Calculated properties

marcasite-type RuAs2 in Pnnm was studied in SevenNet-l3i5+D3(BJ) (machine-learned potential), where its atomic volume equals 17 A^3/atom. Measurements on it find a volume of 16.61 Å³/atom (diffraction).
AgFeO2 in #63 was studied in PET-OMat-S (machine-learned potential), where its atomic volume equals 13 A^3/atom. In the lab, AgFeO2 (R-3m) shows a volume of 12.39 Å³/atom (diffraction).
CdZnW2O8 in #3 was studied in PBEsol, where its atomic volume equals 12 A^3/atom.
Within r2SCAN, AgIn in #12 (-1.5% biaxial strain in the (001) plane) is found to have an atomic volume of 21 A^3/atom.
Within GFN1-xTB (tight binding), TiN is found to have an atomic volume of 9 A^3/atom. Measurements on it find a volume of 9.51 Å³/atom (diffraction).
Within MACE-MPA-0 (machine-learned potential), Fe2CoNi in P4/mmm is found to have an atomic volume of 12 A^3/atom.
Within r2SCAN, Ta3W3N4 in P4mm (+2.25% uniaxial strain along [001]) is found to have an atomic volume of 12 A^3/atom.
Within LDA, wurtzite GaSb in #186 is found to have an atomic volume of 28 A^3/atom.
Within PBEsol, Al4InN5 in #166 is found to have an atomic volume of 9 A^3/atom.
GaAlP2 in #31 (+3% biaxial strain in the (001) plane) was studied in PBE, where its atomic volume equals 22 A^3/atom.
Cs2HgF4 in I4/mmm (+3% biaxial strain in the (001) plane) was studied in WC, where its atomic volume equals 23 A^3/atom.
KLaNb2O6 in #123 was studied in PBEsol, where its atomic volume equals 13 A^3/atom.
SiGe in #8 (-0.8% uniaxial strain along [010]) was studied in GFN1-xTB (tight binding), where its atomic volume equals 23 A^3/atom.
Within PBEsol, AgCuBr2 in R-3m is found to have an atomic volume of 20 A^3/atom.
Within PBE, Ru2Ge3 in P-4c2 is found to have an atomic volume of 16 A^3/atom. Experimentally, it has a volume of 14.76 Å³/atom (diffraction).
Bi2Sb4SeTe8 in #8 was studied in PET-OMat-S+D3(BJ) (machine-learned potential), where its atomic volume equals 32 A^3/atom.
Cd2Zn3S3Te2 in R3m (+0.5% biaxial strain in the (11-20) plane) was studied in CHGNet 0.3.0+D3(BJ) (machine-learned potential), where its atomic volume equals 25 A^3/atom.
Within PET-MAD-S 1.6 (machine-learned potential), Ti2MoNbRu4 in #47 is found to have an atomic volume of 15 A^3/atom.
Within PBEsol, GeSi2N4 in Pm (-0.8% uniaxial strain along [100]) is found to have an atomic volume of 11 A^3/atom.
Within PBEsol, kesterite Cu2ZnSiSe4 is found to have an atomic volume of 21 A^3/atom.
Within PBE, Rb2AgSbCl6 in #225 is found to have an atomic volume of 31 A^3/atom.
Be3CdS3Se in #160 was studied in r2SCAN, where its atomic volume equals 17 A^3/atom.
Within SCC-DFTB (tight binding), Ag (at 3 GPa) is found to have an atomic volume of 19 A^3/atom. Experimentally, Ag (Fm-3m) at ambient pressure has a volume of 17.05 Å³/atom (293 K, diffraction).
La2YTaO7 in #65 was studied in r2SCAN, where its atomic volume equals 15 A^3/atom.
Within PET-OMAD-S+D3(BJ) (machine-learned potential), BiSb3Se3Te3 in R3m (-0.75% biaxial strain in the (001) plane) is found to have an atomic volume of 27 A^3/atom.
Within PBE+D3(BJ), WMoSe4 in Pmma (-2% biaxial strain in the (100) plane) is found to have an atomic volume of 19 A^3/atom.
1T-HfS2 in #164 (+2.4% biaxial strain in the (0001) plane) was studied in PBE+D3(BJ), where its atomic volume equals 22 A^3/atom.
Within SevenNet-0 (machine-learned potential), Ti2SnO6 in C222 is found to have an atomic volume of 21 A^3/atom.
TiMo2Ni9 in #160 was studied in PBEsol, where its atomic volume equals 11 A^3/atom.
Ba2LaFe3O9 in #164 was studied in LDA, where its atomic volume equals 11 A^3/atom.
Hf2SeTe3 in Pm was studied in PET-MAD-S 1.6 (machine-learned potential), where its atomic volume equals 31 A^3/atom.
Within Buckingham (force field), rutile (TiO2) (-2% uniaxial strain along [001]) is found to have an atomic volume of 10 A^3/atom. In experiments on unstrained TiO2 (P42/mnm), the volume is 10.41 Å³/atom (diffraction).